formula	space group	measured	theory	remark	result
Zr5Sn3	P63/mcm, No. 193	a = 8.46, c = 5.78 Å (D8_8 type, single crystal, X-ray diffraction)	rev-vdW-DF2	-	lattice parameter a 8.487 angstrom; unit-cell parameter c 5.769 angstrom
Na3MoO4Cl	P4/nmm, No. 129	-	r2SCAN+rVV10	-	E_coh 4.68 eV/atom
L12 TmPt3	-	volume 16.48 Å³/atom (diffraction)	DFT (LDA)	-	volume per atom 15.9 Å³/atom
zinc blende boron phosphide	F-43m, No. 216	highest zone-centre phonon 794 cm⁻¹ (zinc blende, 300 K, Raman scattering)	PET-OMAD, harmonic, on a structure that the potential relaxed and DFT didn't	without LO-TO splitting	highest phonon wavenumber at q = 0 (without LO–TO splitting) 793 1/cm